Computed values

LDA run on CoPd in No. 187, +1.2% uniaxial strain along [11-20] finished: net moment = 1.09 μB/atom; vs experiment: unstrained CoPd (alloy, Fm-3m): saturation moment per atom 1.165 μB (magnetic induction)
PBEsol run on MnFe2Ni3 in C2/m, -3% uniaxial strain along [100] finished: net moment = 1.24 μB/atom
PBE run on FeNiB in No. 69, -3% biaxial strain in the (010) plane finished: net moment = 0.59 μB/atom
PBE run on V4Ni4PbSi3 in P-43m finished: net moment = 0.33 μB/atom
TPSS run on CoPd3 in Pm-3m finished: net moment = 0.79 μB/atom; vs experiment: CoPd3 (phase not stated): saturation moment per atom 0.84 μB
HSE06 run on VBrCl in No. 8, +1% uniaxial strain along [100] finished: net moment = 0.00 μB/atom
PBEsol run on LaMn2Si2 in No. 139 finished: net moment = 0.72 μB/atom; vs experiment: saturation moment per atom 0.616 μB (ThCr2Si2 type, powder, 4.2 K, at 20 kOe, Faraday method)
PBEsol run on VPtSi in No. 216, on the lattice of VCoSi finished: net moment = 0.22 μB/atom
PBE run on Co2MoSi3 in No. 26 finished: net moment = 0.12 μB/atom
PBE run on ordered Sr0.5Ba0.5RuO3 in No. 225, at 2 GPa finished: net moment = 0.35 μB/atom
PBEsol run on TaMn2Al in No. 225 finished: net moment = 0.50 μB/atom
r2SCAN run on Sr2CrV2O9 in No. 9 finished: net moment = 0.14 μB/atom
PBEsol run on CuF2 (copper(II) fluoride), freestanding sheet, on the lattice of AgF2 (remark: doubtful) finished: net moment = 0.31 μB/atom
PBE run on SrCaFeNbO6 in No. 216, at 5 GPa (remark: doubtful) finished: net moment = 0.10 μB/atom
LDA run on VMoN2 in No. 123, at 6 GPa (remark: doubtful) finished: net moment = 0.00 μB/atom
PBEsol run on TiVO4 in No. 14 finished: net moment = 0.17 μB/atom
r2SCAN run on BiFePbO5 in No. 12 finished: net moment = 0.00 μB/atom
LDA run on Fe4Co3Pd in No. 65, on the lattice of Fe4Co3Ni finished: net moment = 2.06 μB/atom
r2SCAN run on VCr2O3F3 in Pmn21 finished: net moment = 0.89 μB/atom
WC run on Co6Cu in No. 166 finished: net moment = 1.35 μB/atom
PBE run on CsCrCl3 (cesium chromium trichloride) in No. 194 finished: net moment = 0.80 μB/atom
PBE+U run on Pd2CoF6 in No. 136 finished: net moment = 0.11 μB/atom
LDA (VWN)+U run on FePb2TaO6 in No. 225, +2% biaxial strain in the (111) plane (remark: doubtful) finished: net moment = 0.50 μB/atom
rev-vdW-DF2 run on VSi3C4 in No. 156, on the lattice of NbSi3C4 finished: net moment = 0.08 μB/atom
HSE06 run on La2MnAlO6 in No. 123, at 8 GPa (remark: doubtful) finished: net moment = 0.40 μB/atom
WC run on LiFeCl4 in No. 65 (remark: not the ground state) finished: net moment = 0.80 μB/atom
LDA run on MnCoGe in P63/mmc, -1% biaxial strain in the (0001) plane finished: net moment = 1.01 μB/atom; vs experiment: unstrained MnCoGe (Ni2In type, P63/mmc): saturation moment per atom 0.9 μB
PBEsol run on MnSiO3 (manganese metasilicate) in No. 148 finished: net moment = 0.00 μB/atom
r2SCAN+rVV10 run on VPt3Se8 in No. 10 finished: net moment = 0.14 μB/atom
AM05 run on NaCrN2 in No. 122, -0.8% biaxial strain in the (001) plane finished: net moment = 0.18 μB/atom
PBE run on RuNbO4 in No. 65, +2.25% shear strain between [100] and [001] finished: net moment = 0.17 μB/atom
r2SCAN run on Li6MnNi2O6 in No. 15 finished: net moment = 0.00 μB/atom